compound  symmetry  system  functional  remark  result  lab value
cubic Ca2MgOsO6  Fm-3m  -  MACE-MPA-0 (machine-learned potential)  -  Hill shear modulus 44.20 GPa; Hill Young's modulus E_H 119.3 GPa; elastic stiffness constant C11 235.2 GPa; elastic stiffness constant C12 79.82 GPa; elastic stiffness constant C44 29.74 GPa  -
monoclinic Pb3Hg2Te5  C2/m  +2.4% biaxial strain in the (100) plane  PBEsol  -  lattice constant a 14.22 angstrom; unit-cell parameter b 4.563 angstrom; lattice parameter c 11.07 angstrom; ρ_calc 8.843 g/cm³; average nearest-neighbour interatomic distance 3.103 angstrom; shortest Pb nearest-neighbour distance 3.158 angstrom  -
HgCd3S2Te2  P3m1  -  rev-vdW-DF2  -  atomic volume 31.1 A^3/atom  -
cubic barium hydride (BaH2)  Fm-3m  -  PBEsol  -  wavenumber of the lowest-lying optical phonon at the Brillouin zone centre (negative if imaginary) 539.6 cm-1; one-third of the trace of the high-frequency dielectric tensor 3.999  -
monoclinic CSi3O8  C2/m  -  GW (G0W0@PBEsol)  -  theoretical bandgap 5.29 eV  -
LiRuN  P63mc  +0.8% biaxial strain in the (0001) plane  PBE  -  wavenumber of the lowest-lying optical phonon at the Brillouin zone centre (negative if imaginary) 49.99 cm-1  -
monoclinic TaNb3As2N2  Cm  -  MACE-MPA-0 (machine-learned potential)  doubtful: it relaxed to a cell whose proportions differ from the given one's by over 8%  wavenumber of the lowest-lying optical phonon at the Brillouin zone centre (negative if imaginary) 67.10 cm-1  -
tetragonal Cs3CoBr5  I4/mcm  -  HSE06  -  theoretical bandgap 4.18 eV  -
tetragonal BaSr2Ti3O9  P4/mmm  +0.8% biaxial strain in the (001) plane  PET-OMat-S (machine-learned potential)  -  atomic volume 12.7 A^3/atom  -
chalcopyrite silver aluminum telluride  -  -  MACE-MPA-0 (machine-learned potential)  -  atomic volume 31.7 A^3/atom  volume = 29.31 Å³/atom (diffraction)
rhombohedral Ag4MnNi3O8  R-3m  -  PBE+U  -  maximum spin magnetic moment on a single atom 3.300 Bohr magnetons  -
Nb3N2  R-3m  -  PET-MAD-S 1.6 (machine-learned potential)  -  atomic volume 12.6 A^3/atom  -
cubic Si3Ge5  P-43m  -  LDA  -  theoretical E_g (direct) 0.421 eV  -
orthorhombic Nb3ZrO8  Cmmm  -  SevenNet-l3i5 (machine-learned potential)  -  atomic volume 10.8 A^3/atom  -
monoclinic CoPdGe2  P2_1  -  r²SCAN  doubtful: it includes the strain energy of another functional's geometry  ΔE_f -0.08 eV/atom  -
monoclinic CoNi3Ge2Si2  Pm  -  PBE  doubtful: it includes the strain energy of another functional's geometry  ΔE_f -0.39 eV/atom  -
cubic YGe2TaO6  Fm-3m  -  vdW-DF-C09  doubtful: it includes the strain energy of another functional's geometry  ΔE_f -2.17 eV/atom  -
La2ScAlO6  R-3  -0.8% biaxial strain in the (0001) plane  HSEsol  -  theoretical E_g (direct) 6.128 eV  -
cubic NbMnCoAl  F-43m  -1% biaxial strain in the (001) plane  PBEsol  -  ρ_calc 7.699 g/cm³; average nearest-neighbour interatomic distance 2.539 angstrom; shortest Co nearest-neighbour distance 2.539 angstrom; distance from cobalt to the furthest atom in its first coordination sphere 2.539 angstrom; lattice strain perpendicular to the (001) planes 0.801 %  -
rhombohedral GaAlAsSb  R3m  -  SevenNet-l3i5 (machine-learned potential)  -  incompressibility 52 GPa  -
SnGe3Si2N8  Pm  -  MACE-MPA-0 (machine-learned potential)  -  Debye temperature from elastic constants 542.1 K  -
cubic SrSnNbTiO6  F-43m  +1.5% biaxial strain in the (001) plane  r²SCAN  -  density of states within about 0.2 eV of the Fermi energy 0.271 states/eV per atom  -
monoclinic CdAlS2Cl  P2/m  at 3 GPa  r2SCAN+D3(BJ)  -  effective mass of electrons 0.31 m_e  -
cubic lanthanum aluminate  -  +3% biaxial strain in the (111) plane  PBEsol  without LO-TO splitting  maximum zone-center phonon frequency (no LO-TO splitting) 640 cm-1  -
monoclinic GaAl2B3N6  Cm  -1.5% uniaxial strain along [100]  HSE06@PBE  -  theoretical E_g (direct) 5.795 eV  -
tetragonal NaFeCrO4  P4_322  -  PBE+U  -  atomic volume 11.2 A^3/atom  -
tin selenide (SnSe)  -  nanosheet  LDA  -  wavenumber of the lowest-lying optical phonon at the Brillouin zone centre (negative if imaginary) 32.19 cm-1  -
orthorhombic PtZnSn8  C222  -  r²SCAN  -  ΔE_f -0.01 eV/atom  -
hexagonal gallium nitride  -  -  LDA  without LO-TO splitting  maximum zone-center phonon frequency (no LO-TO splitting) 699 cm-1  highest zone-centre phonon = 692 cm⁻¹ (300 K, inelastic x-ray scattering)
Ti3AlSi  Pm-3m  -  PET-MAD-S 1.6 (machine-learned potential)  without LO-TO splitting  maximum zone-center phonon frequency (no LO-TO splitting) 614 cm-1  -
rhombohedral CoNi2Cu2  R-3m  -  PBEsol  -  net magnetic moment μ 0.52 μB/atom  -
Hg4S3Se  C2/m  -  LDA  -  density of states within about 0.2 eV of the Fermi energy 0.444 states/eV per atom  -